## Ag5Pb2O6 in P-31m, no. 162, substitutional iron on the silver site (FeAg) (3-fold site), 1 out of 10
LDA results
remark: doubtful: it includes the strain energy of another functional's geometry
energy of substitution: -0.95 eV

## CaMgSb2 in Pmmn, (100) surface, 8.7 Å film
vdW-DF-cx results
remark: doubtful: it includes the strain energy of another functional's geometry
surface energy: 0.84 J/m²

## CdZn4S2Te3 in R3m, no. 160
PET-OMAD-S (machine-learned potential) results
VRH shear modulus G: 22.35 GPa
Hill Young's modulus EH: 58.94 GPa
single-crystal elastic constant C11: 89.80 GPa
single-crystal elastic constant C12: 38.39 GPa
single-crystal elastic constant C13: 32.94 GPa
single-crystal elastic constant C33: 99.03 GPa

## Ti7Al6 in R-3m
rev-vdW-DF2 results
N(E) within ~0.4 eV of EF: 0.848 states/eV per atom

## AgCoCl3 in Cmc2_1, no. 36, 2D sheet, 2 layers thick
rVV10 results
remark: not the ground state
maximum atom-resolved spin moment: 2.425 μ_B

## BaAu2 in I41/amd
r2SCAN results
mean atomic volume: 29.1 A^3/atom
expt.: BaAu2 (P6/mmm): volume 27.44 Å³/atom (diffraction)

## ThC, film, in (001) orientation,, about 8 Å thick, with niobium in place of the outermost thorium
r2SCAN results
electron work function: 4.29 eV

## Sc2SbSe (100) in Pnma, no. 62, 13.5-Å-thick slab
HSE06 results
N(E) within ~0.2 eV of EF: 0.356 states/eV per atom

## Mg6In2N (111) in Fm-3m, no. 225, 10.2-Å-thick slab
PBEsol results
surface energy: 0.68 J/m²

## Si4CGe3 (11-20) in P3m1, no. 156, 7.4-Å-thick slab
r2SCAN+rVV10 results
conduction band minimum below the vacuum level: 4.47 eV

## Sr2Pd2Ag in P4/mbm
SevenNet-l3i5 (machine-learned potential) results
softest optical mode frequency at q = 0 (negative if unstable): 38.57 cm⁻¹

## Pd5Au4Bi (110) in P4/mmm, no. 123, 9.5-Å-thick slab
HISS results
electron work function: 5.03 eV